{"compound": "PtRuNi₂Si₄", "space_group": "Pm", "system": "+0.8% (001) biaxial strain", "method": "DFT-PBE", "lattice parameter along the a axis [Å]": 5.496, "b-axis lattice constant [Å]": 3.215, "unit-cell parameter c [Å]": 6.136, "crystallographic density Dx [g/cm3]": 8.054, "⟨dNN⟩ [Å]": 2.365, "minimum first-shell coordination distance d_min of Ni [Å]": 2.314}
{"compound": "B2 MgAg", "space_group": "Pm-3m", "method": "DFT-PBEsol", "Debye temperature from elastic constants [K]": 289.5}
{"compound": "AlBNAs", "space_group": "R3m", "method": "DFT-PBEsol", "crystallographic density Dx [g/cm3]": 4.248, "⟨dNN⟩ [Å]": 1.791, "lattice parameter along the a axis [Å]": 3.249, "unit-cell parameter c [Å]": 16.26, "average Al-site bond length (3 nearest neighbors) [Å]": 1.952}
{"compound": "InGa₃Al₂P₆", "space_group": "P-4m2", "method": "DFT-PBEsol", "lattice parameter along the a axis [Å]": 3.903, "unit-cell parameter c [Å]": 16.58, "crystallographic density Dx [g/cm3]": 3.707, "⟨dNN⟩ [Å]": 2.379, "minimum first-shell coordination distance d_min of Al [Å]": 2.371, "maximum first-shell bond length around aluminum [Å]": 2.372}
{"compound": "monoclinic In₂Ge₂O₇", "system": "-1.6% strain applied along the [100] axis", "method": "DFT-PBE", "maximum first-shell bond length around indium [Å]": 2.225, "mean transverse normal strain [%]": 0.622}
{"compound": "LuNi₂B₂C", "space_group": "I4/mmm", "system": "-0.75% strain applied along the [110] axis", "method": "DFT-PBEsol", "mean transverse normal strain [%]": 0.177}
{"compound": "NiCu₂Ag", "space_group": "P4/mmm", "method": "DFT-PBEsol", "ΔEf [eV/atom]": 0.1}
{"compound": "AlAsS₄", "space_group": "Cmmm", "method": "DFT-PBE", "volume per atom [Å³ per atom]": 20}
{"compound": "HfZr₂TiN₄", "space_group": "C2/m", "system": "+2% [001] uniaxial strain, lateral dimensions fixed", "method": "DFT-r2SCAN", "⟨dNN⟩ [Å]": 2.229, "minimum first-shell coordination distance d_min of Hf [Å]": 2.223, "maximum first-shell bond length around hafnium [Å]": 2.236}
{"compound": "willemite-II Si₃N₄", "method": "RPBE", "remark": "doubtful: it includes the strain energy of another functional's geometry", "E − E(P63/m) [meV atom⁻¹]": 104.7}
{"compound": "InBNSb", "space_group": "P3m1", "method": "DFT (LDA)", "ΔEf [eV/atom]": 0.0}
{"compound": "ZrTiSe4", "space_group": "P2/m", "method": "r²SCAN+D3(BJ)", "minimum first-shell coordination distance d_min of Ti [Å]": 2.575, "maximum first-shell bond length around titanium [Å]": 2.576}
{"compound": "ZrNiGe₂Si₂", "space_group": "C2", "method": "PET-OMat-S (machine-learned potential)", "remark": "without LO-TO splitting", "highest-frequency Γ mode without LO–TO splitting [1/cm]": 355}
{"compound": "W₂Se₃Te", "space_group": "P3m1", "method": "rev-vdW-DF2", "hole effective mass mh* harmonically averaged over directions [m_0]": 1.054}
{"compound": "Rb₂Cr₂O₇", "space_group": "C2/c", "system": "+3% strain applied along the [010] axis", "lab value": "unstrained Rb2Cr2O7 (C2/c): volume 17.69 Å³/atom (diffraction)", "method": "DFT (LDA)", "volume per atom [Å³ per atom]": 16}
{"compound": "Ta₂S₃Se", "space_group": "P3m1", "method": "SCAN", "total DOS at the Fermi energy [states/eV per atom]": 0.776}
{"compound": "AgBiCl4", "space_group": "C2/m", "method": "vdW-DF-C09", "remark": "without LO-TO splitting", "highest-frequency Γ mode without LO–TO splitting [1/cm]": 240}
{"compound": "AgCuCl₂", "space_group": "R3m", "system": "at a pressure of 3 GPa", "method": "PET-OMAD-S (machine-learned potential)", "remark": "without LO-TO splitting", "highest-frequency Γ mode without LO–TO splitting [1/cm]": 312}
{"compound": "CSiO4", "space_group": "C2221", "method": "DFT (LDA)", "calculated band gap [eV]": 6.8}
{"compound": "Cd4Pb2SeS5", "space_group": "P3m1", "method": "DFT (LDA)", "hole effective mass mh* harmonically averaged over directions [m_0]": 1.144}
{"compound": "Ni₂Ge", "space_group": "P6₃/mmc", "system": "at a pressure of 6 GPa", "lab value": "Ni2Ge (NiAs type, P63/mmc) at ambient pressure: a = 3.96 Å", "method": "DFT-PBEsol", "lattice parameter along the a axis [Å]": 3.941, "unit-cell parameter c [Å]": 4.957, "crystallographic density Dx [g/cm3]": 9.464, "⟨dNN⟩ [Å]": 2.343}
{"compound": "In₂GeSiO₇", "space_group": "Cm", "system": "+2.4% (001) biaxial strain", "method": "DFT-PBEsol", "me* [m_0]": 0.28}
{"compound": "CoNiSi₄", "space_group": "P4/mmm", "system": "-2.4% (001) biaxial strain", "method": "MS2", "DOS within ~0.2 eV of EF [states/eV per atom]": 0.169}
{"compound": "Pb2BiNbO6", "space_group": "P4/mmm", "method": "DFT-r2SCAN", "remark": "doubtful: it includes the strain energy of another functional's geometry", "ΔEf [eV/atom]": -1.6}